First-principles data

Task: estimate the MACE-MPA-0 (machine-learned potential) result for TaRu5 (space group Cmmm).
Answer: bulk modulus K 276 GPa

Q: What does GGA-PBEsol give for tetragonal aluminium arsenate (space group I41md)?
A: The bulk modulus K is 218 GPa.
As measured, AlAsO4 (low-quartz type, P3121) has a bulk modulus of 36 GPa (single crystal, single-crystal X-ray diffraction in diamond-anvil cell).

Task: estimate the PET-MAD-S 1.6 (machine-learned potential) result for orthorhombic Ti2Nb2CN2 (space group Imm2).
Answer: bulk modulus K 232 GPa

Task: estimate the rVV10 result for tetragonal MgAt2 (space group P42/nmc).
Answer: bulk modulus K 15 GPa

Task: estimate the GGA-PBEsol result for monoclinic Ir10VTa (space group C2/m) (remark: doubtful: it relaxed to a cell whose proportions differ from the given one's by over 8%).
Answer: bulk modulus K 360 GPa

Task: estimate the PET-OMAD-S+D3(BJ) (machine-learned potential) result for BaSrCaAs2 (space group Cmc21) (remark: doubtful: it relaxed to a cell whose proportions differ from the given one's by over 8%).
Answer: bulk modulus K 36 GPa

Task: estimate the PET-OMAD-S (machine-learned potential) result for rhombohedral La2Ge2S (space group R-3m).
Answer: bulk modulus K 74 GPa

Q: What does PET-OMAD-S (machine-learned potential) give for orthorhombic AlSc2N3 (space group Pmmn)?
A: The bulk modulus K is 216 GPa.

Q: What does GGA-PBEsol give for CdHgZnSe3 (space group Cc) (remark: doubtful: differences from other cells or methods may come from unequal k-meshes, smearings or other settings)?
A: The bulk modulus K is 55 GPa.

Q: What does SevenNet-0 (machine-learned potential) give for orthorhombic Zn3Se2Te (space group Imm2)?
A: The bulk modulus K is 53 GPa.

Q: What does GGA-PBEsol give for tetragonal GaCuBr4 (space group I-4)?
A: The bulk modulus K is 9 GPa.

Q: What does HSE give for tetragonal AuIrHf4 (space group P4/mmm)?
A: The bulk modulus K is 152 GPa.